Calculated properties

| Crystal | Symmetry | System | measured | Method | Calculated band gap [eV] |
|---|---|---|---|---|---|
| Bi2Te3 (bismuth telluride) | No. 166 | sheet, 1L nanosheet | Bi2Te3 (R-3m): band gap = 0.1 eV (film, 2 layers, Scanning tunnelling spectroscopy) | HSE06+D3(BJ) | 1.51 |